MACE-MPA-0 (machine-learned potential) run on SnAl2BaO6 in P4/mmm, #123 (remark: without LO-TO splitting) finished: top zone-centre optical mode = 742 cm⁻¹
PBEsol run on rock-salt TaC in Fm-3m (remark: without LO-TO splitting) finished: top zone-centre optical mode = 565 cm⁻¹
PBE run on Pb2HfTiO6 in Pmm2 (remark: without LO-TO splitting) finished: top zone-centre optical mode = 702 cm⁻¹
r²SCAN run on BaPd2 in Fd-3m, on the lattice of CaPd2 (remark: without LO-TO splitting) finished: top zone-centre optical mode = 260 cm⁻¹
LDA run on In3PAs2 in Imm2, #44 (remark: without LO-TO splitting) finished: top zone-centre optical mode = 315 cm⁻¹
PBE run on MgGa2Sb2 in R-3m (remark: without LO-TO splitting) finished: top zone-centre optical mode = 232 cm⁻¹
PBE run on GaYScN3 in C2/c, #15 (remark: without LO-TO splitting) finished: top zone-centre optical mode = 614 cm⁻¹
PET-OMat-S (machine-learned potential) run on PdCuNiSn in F-43m (remark: without LO-TO splitting) finished: top zone-centre optical mode = 192 cm⁻¹
MACE-MPA-0 (machine-learned potential) run on Cs2Ba2Cl3Br3 in P-4m2 (remark: without LO-TO splitting) finished: top zone-centre optical mode = 211 cm⁻¹
PBE run on diamond (C) (remark: without LO-TO splitting) finished: top zone-centre optical mode = 1293 cm⁻¹; vs lab value: highest zone-centre phonon = 1332 cm⁻¹ (diamond, single crystal, Raman)
PET-OMat-S (machine-learned potential) run on Sn2Os3La in P6/mmm, #191 (remark: without LO-TO splitting) finished: top zone-centre optical mode = 240 cm⁻¹
revPBE+D3(BJ) run on 2H-AlP, (0001) biaxial strain, ε∥ = +2%, ε⊥ = 0 (remark: without LO-TO splitting) finished: top zone-centre optical mode = 429 cm⁻¹
BLYP run on Pd2Si in Fm-3m, #225, +1% isotropic strain within the (001) plane (remark: without LO-TO splitting) finished: top zone-centre optical mode = 266 cm⁻¹
GFN1-xTB (tight binding) run on cubic BAs in F-43m, -0.8% biaxial strain in the (001) plane (remark: without LO-TO splitting) finished: top zone-centre optical mode = 714 cm⁻¹; vs lab value: unstrained BAs (zinc blende, F-43m): highest zone-centre phonon = 697.7 cm⁻¹ (single crystal, Raman spectroscopy)
PET-OMat-S (machine-learned potential) run on InGaNSb in R3m (remark: without LO-TO splitting) finished: top zone-centre optical mode = 505 cm⁻¹
SevenNet-l3i5 (machine-learned potential) run on In2Ti3Zr3C2 in P-4m2, #115 (remark: without LO-TO splitting) finished: top zone-centre optical mode = 563 cm⁻¹
PBE run on cubic perovskite NbSrO3 in Pm-3m, #221, -1.5% strain along [110], no Poisson relaxation (remark: without LO-TO splitting) finished: top zone-centre optical mode = 612 cm⁻¹
r²SCAN run on ordered Ga0.5Al0.5N in R3m, #160 (remark: without LO-TO splitting) finished: top zone-centre optical mode = 728 cm⁻¹
PET-OMat-S+D3(BJ) (machine-learned potential) run on ordered In0.25Ga0.75Te in P3m1, #156, at the lattice parameters of InGa3Se4 (remark: without LO-TO splitting) finished: top zone-centre optical mode = 316 cm⁻¹
MACE-MPA-0 (machine-learned potential) run on TiO2-II in Pbcn, #60, -0.8% axial strain in the [001] direction (remark: without LO-TO splitting) finished: top zone-centre optical mode = 794 cm⁻¹; vs lab value: unstrained TiO2 (rutile, P42/mnm): highest zone-centre phonon = 826 cm⁻¹ (single crystal, B2g mode)
PBEsol run on LiBSe2 in R3m, #160 (remark: without LO-TO splitting) finished: top zone-centre optical mode = 788 cm⁻¹
MACE-MPA-0 (machine-learned potential) run on HfTaSi2 in Pmmm (remark: without LO-TO splitting) finished: top zone-centre optical mode = 363 cm⁻¹
PET-MAD-S 1.6+D3(BJ) (machine-learned potential) run on InS in R3m, on the lattice of InSe (remark: without LO-TO splitting) finished: top zone-centre optical mode = 270 cm⁻¹; vs lab value: unstrained InS (Pnnm): highest zone-centre phonon = 317.6 cm⁻¹ (single crystal, 300 K, Raman scattering)
PBE run on alpha-quartz GeO2, +1.2% isotropic strain within the (0001) plane (remark: without LO-TO splitting) finished: top zone-centre optical mode = 884 cm⁻¹; vs lab value: unstrained GeO2 (P3121): highest zone-centre phonon = 960 cm⁻¹ (Raman)